Computed values

r2SCAN+rVV10 predicts that ordered PbS0.5Se0.25Te0.25 (space group Pm, monoclinic) ((100)-plane biaxial strain: +1.5%) has a V/N of 30 A^3/atom.
GGA-PBE predicts that Si2CN4 (space group Aea2, orthorhombic) has a V/N of 14 A^3/atom.
When unstrained ZnSe (P63mc) is measured, the volume is 22.39 Å³/atom (diffraction). r²SCAN predicts that wurtzite ZnSe ((0001)-plane biaxial strain: +3%) has a V/N of 24 A^3/atom.
rev-vdW-DF2 gives SnMoS2Se2 (space group P3m1) a V/N of 22 A^3/atom.
In the lab, unstrained Al2O3 (C2/m) shows a volume of 9.37 Å³/atom (diffraction). r²SCAN gives θ-Al2O3 ((001)-plane biaxial strain: -4.5%) a V/N of 9 A^3/atom.
DFT-LDA gives NbSi7C8 (space group P3m1, trigonal) a V/N of 11 A^3/atom.
r²SCAN predicts that La2RuScO6 (space group I4/m, tetragonal) has a V/N of 13 A^3/atom.
GGA-PBEsol predicts that SnSi2 (space group I-4m2) (+1.6% biaxial strain in the (110) plane) has a V/N of 25 A^3/atom.
GGA-PBEsol gives MgNiO2 (space group R-3m, rhombohedral) ((0001)-plane biaxial strain: +2.4%) a V/N of 9 A^3/atom.
GGA-PBEsol gives Hf3TaC4 (space group P4/mmm, tetragonal) a V/N of 12 A^3/atom.
GGA-PBEsol gives B2CS (space group R3m) (at 3 GPa) a V/N of 9 A^3/atom.
PET-OMAD-S (machine-learned potential) predicts that PdAuSn8 (space group C222, orthorhombic) ((100)-plane biaxial strain: +3%) has a V/N of 25 A^3/atom.
PET-OMat-S (machine-learned potential) gives Sb2RuFeO6 (space group R3) a V/N of 13 A^3/atom.
GGA-PBE predicts that BaCd2Sb2 (space group P-3m1, trigonal) has a V/N of 33 A^3/atom.
GGA-PBE gives CsYTi2O6 (space group P4/mmm, tetragonal) (under 7.5 GPa pressure) a V/N of 12 A^3/atom.
Experiment gives Nb (Im-3m) a volume of 18.07 Å³/atom (diffraction). DFT-LDA gives Nb (space group Fm-3m) a V/N of 18 A^3/atom.